Calculated properties

Q: What does LDA give for SiO2 (C2) (+1.5% uniaxial strain along [100])?
A: The calculated lowest direct band-gap energy E_dir is 5.674 eV.
Experimentally, unstrained SiO2 (P42/mnm) has an optical gap of 8.75 eV (single crystal, 290 K, optical absorption threshold).

Q: What does PBEsol give for YRuAl (P-6m2) (on the lattice of YRuGa)?
A: The density of states N(E) averaged over approximately EF ± 0.2 eV is 0.641 states/eV per atom, the mean Fermi speed is 4.810 10⁵ m/s, the orientationally averaged unscreened plasma frequency is 4.999 eV, the intraband plasma frequency ωp (E ∥ ab) is 5.594 eV, the c-axis Drude plasma frequency is 3.519 eV and the mean ρ0 × λ over crystal directions is 10.80 10⁻¹⁶ Ω m².